Simulation summary

DFT (PBEsol) predicts that CoFe in Imma has an average volume per atom of 10.9 Å³/atom. When CoFe (Pm-3m) is measured, the volume is 11.66 Å³/atom (diffraction).
PET-OMAD-S (machine-learned potential) gives RbKH2 in P4/mmm an average volume per atom of 24.2 Å³/atom.
DFT (r2SCAN) predicts that lanthanum orthoantimonate in Cmc21 has an average volume per atom of 13.6 Å³/atom.
Tersoff (force field) gives low cristobalite (silica) an average volume per atom of 15.3 Å³/atom. In experiments on it, the volume is 14.35 Å³/atom (diffraction).
DFT (r2SCAN) predicts that Cd3SSe2 in R3 has an average volume per atom of 27.7 Å³/atom.
PET-OMat-S (machine-learned potential) gives potassium hexachlorotantalate(IV) in I4/mmm an average volume per atom of 28.8 Å³/atom. In the lab, K2TaCl6 (Fm-3m) shows a volume of 27.72 Å³/atom (293 K, diffraction).
DFT (PBE) gives InScO3 in R32 an average volume per atom of 12.7 Å³/atom.
PET-MAD-S 1.6 (machine-learned potential) predicts that AlGa2P2As in P3m1 has an average volume per atom of 21.1 Å³/atom.
DFT (PBEsol) predicts that NiPtSi2 in Pmc21 has an average volume per atom of 13.3 Å³/atom.
DFT (PBEsol) predicts that In4PAs3 in Pmm2 has an average volume per atom of 27.5 Å³/atom.
DFT-LDA gives Y4SeSTe4 in Imm2 an average volume per atom of 32.8 Å³/atom.
SevenNet-l3i5 (machine-learned potential) predicts that InAlGa2O6 in R3 has an average volume per atom of 10.4 Å³/atom.
DFT (PBEsol) gives dysprosium aluminate in R-3c an average volume per atom of 10.1 Å³/atom.
vdW-DF-C09 gives beta-MgCl2 in P-3m1 an average volume per atom of 21.9 Å³/atom. As measured, MgCl2 (P-3m1) has a volume of 22.68 Å³/atom (diffraction).
DFT-LDA gives BiSbSTe2 in Cm an average volume per atom of 29.3 Å³/atom.
DFT (r2SCAN) predicts that B1 scandium nitride has an average volume per atom of 11.5 Å³/atom. Measurements on ScN (Fm-3m) find a volume of 10.94 Å³/atom (diffraction).